With PET-OMat-S (machine-learned potential), we obtain for rhombohedral Rb₂KAg₃Sb₂ (rubidium potassium silver antimonide) (No. 166) a volume of 34.7 Å³/atom.
With HSE12s, we obtain for VNi2Te6 (C2/m) (at 1.5 GPa) a largest spin moment on one atom of 2.010 μB.
Calculations on orthorhombic LaAuO₂ (lanthanum gold oxide) (No. 58) with r2SCAN meta-GGA yield a mean electron mass of 0.42 m_e.
Calculations on orthorhombic C₆H₃I₃ (No. 19) with DSH yield a computed smallest direct gap of 5.305 eV.
With DFT (PBEsol), we obtain for β-Fe₂O₃ (remark: doubtful) a density of 5.437 g/cm³, a mean distance to the nearest neighbour of 1.877 Å, a lattice constant a of 9.206 Å and a mean distance from the Fe site to its 6 nearest neighbours of 1.988 Å. Measurements on it find a = 9.4 Å (β). Measurements on Fe2O3 (hematite, R-3c) find a density of 5.26 g/cm³ (from specific gravity).
Calculations on Hf6NiPt (Pm-3) (on the lattice of Nb6NiPt) with r2SCAN+rVV10 yield a computed band gap of 0.00 eV.
Calculations on tetragonal Cu₂Ca₃O₄Cl₂ (No. 139) (-1% biaxial strain in the (100) plane) with r2SCAN meta-GGA yield a lattice constant c of 21.22 Å, a density of 4.056 g/cm³, a mean distance to the nearest neighbour of 2.224 Å, a shortest distance from O to its first shell of neighbours of 1.906 Å, a longest distance from O to its first shell of neighbours of 1.938 Å and a strain normal to the (100) plane of 0.653 %. In the lab, unstrained Cu2Ca3O4Cl2 (I4/mmm) shows a = 3.861, c = 21.349 Å (powder X-ray diffraction).
Calculations on trigonal Hf₂MoSe₃Te₃ (No. 156) with PBEsol+DMFT yield a largest lasting moment of a d shell in the paramagnet of 0.337 μB, a largest instantaneous moment of a d shell of 1.917 μB and a mass enhancement of the quasiparticles of 1.167.